Simulation summary

With GGA-PBEsol, we obtain for CrWCl2F4 (C2/m) (remark: doubtful: the cell and its end members may not have kept one structure) an energy of mixing from CrWF6 and CrWCl6 in the R-3 structure of 25.96 meV/atom.

With GGA-PBEsol, we obtain for Zr₆CN₅ (P3̄1m, #162) a density of states within about 0.4 eV of the Fermi level of 0.272 states/eV per atom, a shear modulus (Hill average) of 154.8 GPa, a Young's modulus (Hill average) of 387.0 GPa, an elastic constant C11 of 491.6 GPa, an elastic constant C12 of 151.4 GPa and an elastic constant C13 of 121.0 GPa.

With optB88-vdW, we obtain for ordered ScTe₀.₅Se₁.₅ (P1, #1) (-1.5% (010) biaxial strain) (remark: doubtful: the gap is so narrow that the bands may be crossed or inverted) a calculated band gap of 0.06 eV.

Calculations on cubic HfO2 (Fm-3m) with HSE06 hybrid DFT yield a lowest optical phonon at the zone centre (negative if imaginary) of 248.1 cm⁻¹.

With GGA-PBEsol, we obtain for V₆Pd₂CuAu (Amm2, #38) a lowest optical phonon at the zone centre (negative if imaginary) of 77.34 cm⁻¹.

Calculations on Mg₂VI₆ (P3̄1m, #162) with r2SCAN+D3(BJ) yield a magnetic moment of 0.33 μB/atom.

With GGA-PBEsol, we obtain for CaScCu₂Si₂ (P3̄m1, #164) an elastic constant C33 of 100.9 GPa, an elastic constant C44 of 45.64 GPa, a Drude plasma energy (mean over directions) of 3.679 eV, a Drude plasma energy (in the basal plane) of 3.934 eV, a Drude plasma energy (along c) of 3.109 eV and a resistivity times mean free path, ρλ (mean over directions) of 18.06 10⁻¹⁶ Ω m².

With r2SCAN meta-GGA, we obtain for C40 tantalum disilicide (at p = 10 GPa) a volume of 13.8 Å³/atom. In experiments on TaSi2 (P6422) at ambient pressure, the volume is 14.47 Å³/atom (diffraction).

With GGA-PBEsol, we obtain for ordered Sr₀.₅Ca₀.₅Cd (Fm3̄m, #225) (remark: without LO-TO splitting) a highest zone-center phonon of 152 cm-1.

Calculations on HfPtCu2 (P4/mmm) with HSE06 hybrid DFT yield an elastic constant C13 of 119.4 GPa, an elastic constant C33 of 162.8 GPa, an elastic constant C44 of 24.56 GPa, a Poisson's ratio (Hill average) of 0.411, a longitudinal speed of sound in a polycrystal of 3.736 km/s and a transverse speed of sound in a polycrystal of 1.449 km/s.

With HSE06 hybrid DFT, we obtain for Pd₄AuSn (C2/m, #12) (uniaxial strain ε = +1.5% along [001]) (remark: without LO-TO splitting) a highest zone-center phonon of 198 cm-1.

Calculations on Ge₄SnSSe₄ (R3m, #160) with rVV10 (remark: doubtful: it includes the strain energy of another functional's geometry) yield a formation energy of -0.30 eV/atom.

Calculations on VCu₂Zn (P4/mmm, #123) with HSE06 hybrid DFT yield a calculated band gap of 0.00 eV.

With B3PW91, we obtain for cubic perovskite BZO (uniaxial strain ε = -2% along [001]) a calculated smallest direct gap of 5.130 eV. In the lab, unstrained BaZrO3 (cubic perovskite, Pm-3m) shows a smallest direct gap of 5.3 eV (Γ-Γ).

With DFT-LDA, we obtain for YCu₂Si₂ (I4/mmm, #139) a density of states within about 0.2 eV of the Fermi level of 0.234 states/eV per atom.

With PET-MAD-S 1.6 (machine-learned potential), we obtain for LaNi2As2 (I4/mmm) (+0.75% biaxial strain in the (001) plane) (remark: without LO-TO splitting) a highest zone-center phonon of 230 cm-1.

With r2SCAN meta-GGA, we obtain for BeZnPb₂Sb₂As₂ (P1, #1) a volume of 27.9 Å³/atom.

Calculations on Zr₂MoPd (P4/mmm, #123) with PBEsol+SOC yield a density of states within about 0.2 eV of the Fermi level of 0.671 states/eV per atom and a mean Fermi velocity of 3.632 10⁵ m/s.

With r2SCAN meta-GGA, we obtain for SrYAgSe₃ (Cmcm, #63) a hole mass (harmonic mean over directions) of 0.478 m_e.

Calculations on MgHg₃Se₂Te₂ (Cmm2, #35) with DFT-LDA yield a volume of 30.0 Å³/atom.

With GGA-PBEsol, we obtain for Ga₄Al₂N₄SbP (Cm, #8) (remark: without LO-TO splitting) a highest zone-center phonon of 656 cm-1.

With WC, we obtain for KGaH (R-3m) a volume of 21.3 Å³/atom.

Calculations on Mo₈NbW (P1̄, #2) (same cell size and shape as Mo₈CrW) with BEEF-vdW yield a density of states within about 0.2 eV of the Fermi level of 0.545 states/eV per atom.

Calculations on BaSrZr2O6 (I-42m) with r2SCAN meta-GGA (remark: doubtful) yield a hole mass (harmonic mean over directions) of 2.505 m_e.